Computed values

MnFePtNi (Pmmm), at 1.5 GPa / PBEsol / longest distance from Pt to its first shell of neighbours 2.596 Å / change in volume -0.707 %
α-Mg2V2O7, -1% uniaxial deformation along [010] / PBEsol / energy relative to the unstrained cell 0.493 meV/atom / uniaxial stress, positive in tension -1.344 GPa
monoclinic InSbSe2 (C2/m, no. 12) / SOGGA / formation energy -0.29 eV per atom
rhombohedral Ag2Cu4Al (R3m, no. 160) / PET-OMat-S (machine-learned potential) / volume 14.2 Å³ per atom
tetragonal Ta2Se (P4/nmm, no. 129) / HSE06+D3(BJ) / volume 17.3 Å³ per atom [experiment: volume = 18.67 Å³/atom (diffraction)]
CdSc2SnO6 (R3) / HSE06 / calculated smallest direct gap 4.287 eV / hole mass (harmonic mean over directions) 1.718 m_e
orthorhombic LiHTe (Pmc21, no. 26), +1.5% biaxial strain parallel to (100) / rev-vdW-DF2 / hole mass (harmonic mean over directions) 0.504 m_e / energy relative to the unstrained cell 0.840 meV/atom / mean in-plane stress, positive in tension 0.415 GPa
orthorhombic FeSbP (Pmn21, no. 31) / r2SCAN / density 7.164 g/cm³ / mean distance to the nearest neighbour 2.351 Å / lattice constant a 2.976 Å / lattice constant b 5.348 Å / lattice constant c 6.075 Å / mean distance from the Fe site to its 6 nearest neighbours 2.415 Å
monoclinic Bi2Te3 (P21/m, no. 11) / r2SCAN / onset of strong absorption (10 per μm) 1.409 eV / reflectance at 589 nm 57.67 % / extinction coefficient at 589 nm 2.957 / refractive index at 193 nm 1.146 / extinction coefficient at 193 nm 1.103 [experiment: Bi2Te3 (phase not stated): refractive index = 9.2 (mean over infrared transmission region)]
YSc6InN8 (C2/m), +3% biaxial strain in the (001) plane, other dimensions held / r2SCAN (remark: doubtful: two programs disagree under PBEsol) / energy relative to the unstrained cell 29.46 meV/atom
orthorhombic Sn4SSe3 (Cmmm, no. 65) / r2SCAN / volume 26.5 Å³ per atom
WMoS3Te, sheet, +3.2% biaxial strain in its plane / GLLB-SC / mean electron effective mass 0.35 electron masses
trigonal AuAgF6 (P3, no. 143) / SevenNet-l3i5+D3(BJ) (machine-learned potential) (remark: doubtful: it relaxed to a cell whose proportions differ from the given one's by over 8%) / transverse speed of sound in a polycrystal 1.331 km/s / elastic Debye temperature 178.5 K
rhombohedral In2Al5As4P3 (R3m, no. 160) / HSE06 / lattice constant a 4.033 Å / lattice constant c 69.37 Å / density 3.859 g/cm³ / mean distance to the nearest neighbour 2.451 Å / shortest distance from Al to its first shell of neighbours 2.372 Å / longest distance from Al to its first shell of neighbours 2.467 Å
trigonal Ir2Ni (P-3m1, no. 164) / PBEsol+DMFT / largest lasting moment of a d shell in the paramagnet 0.165 μB / largest instantaneous moment of a d shell 1.051 μB / mass enhancement of the quasiparticles 1.280
trigonal TaNbC2 (P-3m1, no. 164), external pressure of 4 GPa / r2SCAN / lattice constant a 3.677 Å / lattice constant c 8.826 Å / density 9.571 g/cm³ / mean distance to the nearest neighbour 2.123 Å / shortest distance from C to its first shell of neighbours 2.123 Å / longest distance from C to its first shell of neighbours 2.221 Å
Sr2TeSe2 (I4/mmm), at 4 GPa / AM05 / hole mass (harmonic mean over directions) 0.446 m_e
monoclinic Pb3CdSeTe3 (Cm, no. 8), external pressure of 6 GPa / LDA (remark: doubtful: the gap is so narrow that the bands may be crossed or inverted) / calculated smallest direct gap 0.674 eV
monoclinic C14H24Si2 (C2/m, no. 12) / LDA (remark: doubtful) / hole mass (harmonic mean over directions) 2.829 m_e
cubic LaCoZn3 (Pm-3m, no. 221), external pressure of 15 GPa / WC / density of states within about 0.2 eV of the Fermi level 0.749 states/eV per atom
MgHgZn3S5 (Imm2) / v2-sregTM / calculated band gap 1.58 eV
monoclinic Ga3PAs2 (C2/m, no. 12), ordering with C2/m symmetry, 56% of pairs unlike / HSE06 / density of states within about 0.4 eV of the Fermi level 0.397 states/eV per atom
trigonal Ni5BiIn9 (P31m, no. 157) / r2SCAN / density of states within about 0.4 eV of the Fermi level 0.418 states/eV per atom
rhombohedral Cu2Cd2PSb (R3m, no. 160) / PBEsol (remark: doubtful) / lattice constant c 24.60 Å
triclinic C11H17NO3 (P1, no. 1), +0.75% uniaxial deformation along [001] / rVV10 / energy relative to the unstrained cell -0.034 meV/atom / uniaxial stress, positive in tension 0.158 GPa
orthorhombic MnFePt2Ni4 (Pmm2, no. 25), -0.8% biaxial strain parallel to (001) / PBEsol / lattice constant a 3.594 Å / lattice constant b 3.638 Å / lattice constant c 7.337 Å / density 12.74 g/cm³ / mean distance to the nearest neighbour 2.519 Å / shortest distance from Ni to its first shell of neighbours 2.486 Å
TiAl3N4 (Pm-3m), on the lattice of Al3InN4 / PBEsol / density of states within about 0.2 eV of the Fermi level 0.206 states/eV per atom / spin polarisation near the Fermi level 6.09 % / largest spin moment on one atom 0.147 μB
CaN6 (Fddd), -1.2% biaxial strain in the (100) plane / HSE06 / calculated band gap 4.72 eV
rhombohedral Cu3Se2 (R32, no. 155) / SCAN+rVV10 / calculated band gap 0.00 eV
tetragonal Pb4GeS5 (I4, no. 79) / LDA / hole mass (harmonic mean over directions) 0.282 m_e
trigonal Nb2SSe3 (P3m1, no. 156) / GFN1-xTB (tight binding) / volume 17.2 Å³ per atom
tetragonal CsRbMgI4 (I4mm, no. 107) / vdW-DF2 / calculated band gap 2.22 eV